Computed values

[evGW0@PBEsol] Cs2SrZn2S4 (space group #12): calculated band gap = 3.82 eV
[HLE16] ordered Si0.5Ge0.5 (space group #166), (11-20)-plane biaxial strain: +1%: calculated band gap = 0.88 eV; vs experimental value: Si0.5Ge0.5 (alloy, amorphous): optical gap = 1.45 eV (film, hydrogenated a-Si,Ge:H, about 50 at.% Ge, glow discharge, Tauc plot)
[GW (G₀W₀@r²SCAN)] Ag3SbTe3 (space group #161): calculated band gap = 1.00 eV
[rVV10] ZrPt2S2Se4 (space group #156), strained +1.5% in shear between [11-20] and [1-100]: calculated band gap = 0.00 eV
[HSE06] ZrWSn2Se3S5 (space group #1): calculated band gap = 0.00 eV
[HSE06] LiYS2 (space group #160): calculated band gap = 2.99 eV
[vdW-DF2] ordered Mg0.25Zn0.75O (space group #115), (001)-plane biaxial strain: +2%: calculated band gap = 1.14 eV; vs experimental value: Mg0.25Zn0.75O (alloy, P63mc): band gap = 3.83 eV (film, optical absorption)
[mBEEF] SrAgP (space group #187), lattice parameters set to SrPdP values: calculated band gap = 0.00 eV
[PBEsol] Hg2Pb5S4Se3 (space group #160): calculated band gap = 0.42 eV
[r²SCANh] In2Ga2Al3As7 (space group #160): calculated band gap = 1.27 eV
[DD-RSH-CAM] CdPbTeO6 (space group #149), lattice parameters set to CdSnTeO6 values: calculated band gap = 3.90 eV
[evGW0@r²SCAN] CdZn3Se2Te2 (space group #156): calculated band gap = 1.08 eV
[HSE06] ordered Zr0.5Ti0.5C (space group #59): calculated band gap = 0.00 eV
[HSEsol] InAlAsSb (space group #17): calculated band gap = 0.85 eV
[HISS+SOC] SrAg5 (space group F-43m), on the lattice of LaAg5: calculated band gap = 0.00 eV
[r2SCAN] ScGaAl2N4 (space group #111), (001) plane strained biaxially by +1.5%, remaining dimensions unchanged: calculated band gap = 3.29 eV